Simulation summary

According to G0W0 with spin-orbit coupling, antiperovskite GeOSr₃ in Pnma has a computed band gap of 0.96 eV.
At the HSE06 level, FeO₇Sr₃Ti in I4mm shows a computed band gap of 0.00 eV.
According to HSE06, Ba₂La₂O₅ in Pnma has a computed band gap of 3.93 eV.
At the HSE06 level, C2Te2F6 in P21/c shows a computed band gap of 3.43 eV.
According to r²SCAN, CuGa₂Gd in Cmcm has a computed band gap of 0.00 eV.
At the HSE06 level, Cs₂Se₅Si₂ in C2/c shows a computed band gap of 3.54 eV.
At the HSE06 level, Na2ZnSiO4 in Pc shows a computed band gap of 5.11 eV.
At the HSE06 level, O₂Sn in Pbcn shows a computed band gap of 3.02 eV. In the lab, O2Sn (phase not stated) shows a band gap of 3.5 eV (approximate value, undoped n-type).
According to HSE06, AgCdInS₃ in Cc has a computed band gap of 1.68 eV.
According to r²SCAN, CuO₂Ti₄ in P-3m1 has a computed band gap of 0.00 eV.
At the DD-r²SCANH level, PbTb2Te4 in P2/m (remark: 4f levels left out) shows a computed band gap of 1.80 eV. Experimentally, PbTb2Te4 (phase not stated) has a band gap of 0.49 eV.
According to HSE06, Cu₂Rb₂SnTe₄ in Ibam has a computed band gap of 1.22 eV.
According to DD-RSH-CAM with spin-orbit coupling, Ag(C₅H₅N)(SCN) in P2₁2₁2₁ has a computed band gap of 5.37 eV.
At the r²SCAN level, Y2ScNi in Pnma shows a computed band gap of 0.00 eV.
At the r²SCANh level, MnSn7O16 in Immm shows a computed band gap of 2.83 eV. When Sn0.875Mn0.125O2 (rutile (cassiterite), P42/mnm) is measured, the optical gap is 3.55 eV (doped, film, 300 K, optical absorption).
At the DD-r²SCANH with spin-orbit coupling level, MgCd2ZnTe4 in I-4 shows a computed band gap of 2.26 eV.
At the HSE06 level, F₆PdZn in R-3 shows a computed band gap of 3.92 eV.
According to r²SCAN, F₅SbSr in Pbcm has a computed band gap of 5.32 eV.
According to HSE06, Ga₂Ru in Fddd has a computed band gap of 0.59 eV. In experiments on Ga2Ru (Fddd), the optical gap is 0.85 eV (298 K).
According to r²SCAN+rVV10, ordered PdTe₁.₆Se₀.₄ in Cm has a computed band gap of 0.00 eV.
According to r²SCAN, TeY₂Zn in Cmcm has a computed band gap of 0.00 eV.
At the HSE06 level, N₄WZn₃ in Pmn2₁ shows a computed band gap of 3.85 eV. In experiments on N4WZn3 (Pmn21), the band gap is 4.0 eV (powder, diffuse reflectance).
According to HSE06, Pr3NbO4Cl6 in P63/m (remark: 4f levels left out) has a computed band gap of 4.50 eV.
According to r²SCAN, L12 HfPt₃ has a computed band gap of 0.00 eV.
At the r²SCAN level, UAl2Ge in P4/mmm shows a computed band gap of 0.00 eV.
At the r²SCANh level, LiLa8Ag7O16 in P-1 shows a computed band gap of 4.08 eV.
At the r²SCAN level, ClGdH₂O₂ in P2₁/m shows a computed band gap of 4.38 eV.
At the DD-RSH-CAM level, Al₁₀MgO₁₆ in R3m shows a computed band gap of 8.72 eV.
According to HSE06, Ca₄CdSe₅ in R3m has a computed band gap of 2.52 eV.
According to DD-RSH-CAM with spin-orbit coupling, Hg3ZnS4 in P-43m has a computed band gap of 1.27 eV.
According to HSE06, AlAsO4 in I-4 has a computed band gap of 6.61 eV.
At the r²SCANh level, ordered Pb₂Hf₀.₁₂₅Ti₀.₈₇₅O₄ in Cm (NSP calculation) shows a computed band gap of 3.58 eV.